First-principles data

With DFT-r2SCAN, we obtain for Au2 Bi1 Cs4 P1 (space group No. 38) a volume of 40 A^3/atom.

With DFT-PBEsol, we obtain for HfZrAg8 (space group C2/m) (+1.2% uniaxial strain along [100]) a volume of 18 A^3/atom.

With optB86b-vdW, we obtain for Al1 Au2 Ca2 Ga3 (space group No. 8) (P = 2 GPa) a N(E) within ~0.2 eV of EF of 0.304 states/eV per atom.

With r2SCAN+rVV10, we obtain for Br6 Cu1 Ru1 (space group No. 12) a N(E) within ~0.2 eV of EF of 0.508 states/eV per atom, a spin polarization ratio near the Fermi energy of 2.29 % and a largest on-site spin moment of 1.369 μ_B.

Calculations on hexagonal ZrO (space group P-62m) (+1% biaxial strain in the (0001) plane) with MGGAC yield a N(E) within ~0.2 eV of EF of 0.028 states/eV per atom.

With SCAN, we obtain for F2 S1 Th1 (space group No. 59) a harmonic average of the effective mass of holes over crystal directions of 0.610 m0.

Calculations on N8 Sn5 Zr1 (space group No. 166) with GLLB-SC yield a calculated minimum direct energy gap of 1.692 eV.

Calculations on IrTl2PO8 (space group Cmmm) with MACE-MPA-0 (machine-learned potential) yield a ΔEf of -1.1 eV per atom.

Calculations on Fe2 N1 Ni1 Pt1 (space group No. 123) (P = 10 GPa) with DFT-HSE06 yield a volume of 11 A^3/atom.

With DFT-r2SCAN, we obtain for CH7N7O4 (space group No. 7) (remark: doubtful) an effective mass of electrons of 6.61 m0.

With r2SCAN+D3(BJ), we obtain for Ag1 Hg1 S1 (space group No. 46) (remark: doubtful: two programs disagree under rev-vdW-DF2) a lattice constant b of 8.034 angstrom and a unit cell dimension c of 9.767 angstrom.

With DFT-PBEsol, we obtain for Co1 Ni5 Pt6 (space group No. 65) a N(E) within ~0.4 eV of EF of 1.414 states/eV per atom, a spin polarization ratio near the Fermi energy of -37.71 % and a largest on-site spin moment of 1.938 μ_B.

With DFT-PBEsol, we obtain for GeS2 (space group I-42d) a volume of 23 A^3/atom. When it is measured, the volume is 22.88 Å³/atom (diffraction).

With OFR2, we obtain for Cs4 O4 Pt1 (space group No. 12) ((001) biaxial strain, ε∥ = +3%, ε⊥ = 0) a N(E) within ~0.2 eV of EF of 1.417 states/eV per atom.

With HISS, we obtain for n-butane (C4H10) (P = 2 GPa) a calculated bandgap energy of 9.6 eV.

Calculations on Bi1 Li1 Mn1 (space group No. 129) with DFT-HSE06 yield a magnetic moment of 0.0 μ_B/atom.

With DD-r2SCANH, we obtain for γ-glycine (C2H5NO2) (space group P31) (at 2 GPa) a calculated bandgap energy of 9.4 eV. Experimentally, C2H5NO2 (P31) at ambient pressure has an optical gap of 4.86 eV (UV-vis transmission).

With DFT-r2SCAN, we obtain for Pb2AlNbO6 (space group Fm-3m) a harmonic average of the effective mass of holes over crystal directions of 0.454 m0, a shear modulus (VRH average) of 99.21 GPa, a Young's modulus (Voigt–Reuss–Hill average) of 253.4 GPa, an elastic stiffness coefficient c11 of 294.7 GPa and an elastic stiffness coefficient c12 of 137.1 GPa.

With rev-vdW-DF2, we obtain for Hf4O4TeS3 (space group I4mm) a harmonic average of the effective mass of holes over crystal directions of 0.470 m0 and a median energy of optical excitations of 5.090 eV.

Calculations on SrAu2Zn2 (space group P4/nmm) with MACE-MPA-0 (machine-learned potential) yield a shear modulus (VRH average) of 12.47 GPa, a Young's modulus (Voigt–Reuss–Hill average) of 34.84 GPa, an elastic stiffness coefficient c11 of 82.38 GPa, an elastic stiffness coefficient c12 of 29.98 GPa, an elastic stiffness coefficient c13 of 55.12 GPa and an elastic stiffness coefficient c33 of 67.97 GPa.

Calculations on spinel MgTi2O4 (-1.2% axial strain in the [111] direction) with DFT-PBEsol yield a volume of 11 A^3/atom.

With rev-vdW-DF2, we obtain for Ag1 Ga1 P2 Se6 (space group No. 163) (under biaxial strain of +0.5% in the (0001) plane) (remark: doubtful) a harmonic average of the effective mass of holes over crystal directions of 1.019 m0.

With DFT-r2SCAN, we obtain for Cl6 In1 Pb1 Sc1 (space group No. 149) a compression modulus of 17 GPa.

Calculations on Co2VGeSi2 (space group P4/mmm) with DFT-PBEsol yield a ΔEf of -0.3 eV per atom.

Calculations on In2 Rh1 (space group No. 225) with r2SCAN+D3(BJ)-ATM yield a volume of 21 A^3/atom.

With DFT-HSE06, we obtain for Si2 Ta1 (space group No. 62) (using the MoSi2 cell parameters) a calculated bandgap energy of 0.0 eV. When unstrained Si2 Ta1 (P6222) is measured, the band gap is 0 eV (a metal, no gap).

Calculations on TiWS2Se2 (space group P-3m1) (+1% biaxial strain in the (0001) plane, other dimensions held) with GFN1-xTB (tight binding) (remark: doubtful: it relaxed to a cell whose proportions differ from the given one's by over 8%) yield a N(E) within ~0.4 eV of EF of 0.634 states/eV per atom, a strain-induced change in total energy of 2.080 meV per atom and a mean in-plane stress σ∥ (positive = tensile) of 1.760 GPa.

With DFT-r2SCAN, we obtain for As4 La2 Mn1 Pt3 (space group No. 115) (ferromagnetic (100) planes stacked antiferromagnetically) a density of 10.17 g/cm^3 and an average nearest-neighbor distance ⟨dNN⟩ of 2.686 angstrom.

Calculations on Ba3P2O2Se6 (space group P-3m1) with MACE-MPA-0 (machine-learned potential) (remark: without LO-TO splitting) yield a highest Γ-point phonon frequency of 1005 cm⁻¹.

Calculations on Na2 Se5 (space group No. 12) (+2.25% [001]/[010] shear strain) with DFT-HSE06 yield a calculated minimum direct energy gap of 1.616 eV, a median energy of optical excitations of 3.555 eV, a strain-induced change in total energy of 0.138 meV per atom and a τ of 0.087 GPa.

Calculations on Au1 In1 Mg2 S4 (space group No. 121) with DFT-HSE06 yield an a-axis lattice constant of 5.767 angstrom, a unit cell dimension c of 11.23 angstrom, a density of 4.346 g/cm^3, an average nearest-neighbor distance ⟨dNN⟩ of 2.463 angstrom, a minimum first-shell distance around In of 2.467 angstrom and a distance from indium to the furthest atom in its first coordination sphere of 2.467 angstrom.

Calculations on Cr1 Mo1 P8 (space group No. 5) with DFT-r2SCAN yield a volume of 16 A^3/atom.